We ran GGA-PBEsol on Ta2N (P-31m) and found that its mass per unit volume is 15.90 g/cm³, its average nearest-neighbor distance is 2.137 Å, its a-axis length is 5.260 Å, its length of lattice vector c is 4.916 Å and its mean Ta-site bond distance (CN = 3) is 2.144 Å. In experiments on it, a = 5.255, c = 4.919 Å (trigonal). In experiments on Ta2N (P63/mmc), the density is 15.6 g/cm³ (300 K, bulk material). When gray antimony (Sb) (+0.75% biaxial strain in the (11-20) plane) is calculated with GGA-PBEsol (remark: doubtful), the E$_{strained}$ − E$_{unstrained}$ is 0.511 meV atom⁻¹. We ran LDA on zinc-blende GaAs (F-43m) and found that its volume is 22 A^3/atom. When it is measured, the volume is 22.59 Å³/atom (diffraction). We ran GGA-PBEsol on Ta$_{3}$LaPb$_{3}$O$_{12}$ (R3m, rhombohedral) (+2% uniaxial strain along [0001], other dimensions held) and found that its effective mass of electrons is 0.76 mₑ. When beta-Li$_{3}$PO$_{4}$ is calculated with GGA-PBE, the hole conductivity effective mass (directional harmonic mean) is 3.285 mₑ. When Cu$_{2}$Pt (I4/mmm, tetragonal) is calculated with GGA-PBEsol, the N(E) within ~0.2 eV of E$_{F}$ is 0.363 states/eV per atom, the avg. Fermi velocity v$_{F}$ is 7.979 10⁵ m/s, the isotropically averaged Drude plasma energy is 7.090 eV, the Drude plasma frequency for light polarized in the basal plane is 7.331 eV, the ω$_{p}$ ∥ c is 6.583 eV and the (ρλ)_avg over directions is 8.059 10⁻¹⁶ Ω m². We ran PET-OMat-S (machine-learned potential) on NbScGe$_{4}$ (I422, tetragonal) and found that its E$_{f}$ is -0.2 eV atom⁻¹. When MnRuAs (P-62m) (at 6 GPa) is calculated with GGA-PBE, the magnetization M is 1.3 Bohr magnetons per atom. As measured, MnRuAs (Fe2P type, P-62m) at ambient pressure has a saturation moment per atom of 1.3 μB. When ordered Hf$_{0.75}$Ti$_{0.25}$N (R-3m, rhombohedral) is calculated with LDA, the calculated bandgap energy is 0.0 eV. We ran MS2 on WV (Cmmm, orthorhombic) (-4.5% biaxial strain in the (001) plane) and found that its N(E) within ~0.2 eV of E$_{F}$ is 0.785 states/eV per atom and its avg. Fermi velocity v$_{F}$ is 5.563 10⁵ m/s. We ran SCAN on rhombohedral NbKO$_{3}$ (remark: doubtful) and found that its hole conductivity effective mass (directional harmonic mean) is 1.665 mₑ. When Na$_{6}$S$_{5}$O (P3, trigonal) is calculated with WC, the effective mass of electrons is 0.39 mₑ. When Ge2SSe3 (C2) (+2% biaxial strain in the (100) plane) is calculated with SevenNet-0 (machine-learned potential), the volume is 29 A^3/atom. When In$_{3}$Ga$_{2}$BN$_{6}$ (Cm, monoclinic) is calculated with PET-OMat-S (machine-learned potential), the E$_{f}$ is -0.1 eV atom⁻¹. When defect chalcopyrite Ga$_{2}$HgS$_{4}$ is calculated with GGA-PBEsol, the volume is 22 A^3/atom. Experimentally, Ga2HgS4 (I-4) has a volume of 22.21 Å³/atom (diffraction). When FeTeS (P21/c) (+2% uniaxial strain along [010]) is calculated with PET-OMAD-S (machine-learned potential), the E$_{strained}$ − E$_{unstrained}$ is 3.901 meV atom⁻¹ and the uniaxial tensile stress (negative in compression) is 3.628 GPa. We ran PBE+D3(BJ) on ordered WS$_{1.5}$Se$_{0.5}$ (P3m1, trigonal) (-1.2% biaxial strain in the (0001) plane) and found that its a-axis length is 3.146 Å, its length of lattice vector c is 12.34 Å, its mass per unit volume is 8.520 g/cm³, its average nearest-neighbor distance is 2.423 Å, its minimum first-shell coordination distance d$_{min}$ of Se is 2.521 Å and its maximum first-shell Se–neighbour separation r$_{max}$ is 2.521 Å. We ran rev-vdW-DF2 on zabuyelite (Li$_{2}$CO$_{3}$) (C2/c, monoclinic) and found that its calculated E$_{g}$ (direct) is 5.106 eV. Experiment gives Li2CO3 (C2/c) an optical gap of 7.5 eV (roughly, between 7.1 and 7.6 eV by the onset's assumed shape, at 295 K, by reflection electron energy loss spectroscopy). When a 2D form of ordered MoS$_{0.5}$Se$_{1.5}$ is calculated with GGA-PBEsol (remark: doubtful), the VBM depth below vacuum is 5.3 eV. We ran GGA-PBEsol on Bi$_{2}$Mg$_{2}$Ba (P-3m1, trigonal) and found that its volume is 33 A^3/atom. In experiments on it, the volume is 33.63 Å³/atom (diffraction). When Nb2W3C2N3 (P-6m2) is calculated with r²SCAN, the volume is 11 A^3/atom. We ran GGA-PBEsol on MgS (P6$_{3}$mc, hexagonal) and found that its calculated bandgap energy is 3.2 eV. When Ni$_{6}$FeMn (Cmmm, orthorhombic) is calculated with MACE-MPA-0 (machine-learned potential) (remark: without LO-TO splitting), the highest-frequency Γ mode without LO–TO splitting is 268 cm⁻¹. We ran GGA-PBEsol on Be$_{2}$CaAs$_{2}$ (P-3m1, trigonal) (+1% uniaxial strain along [0001]) and found that its softest optical mode frequency at q = 0 (negative if unstable) is 83.55 cm⁻¹.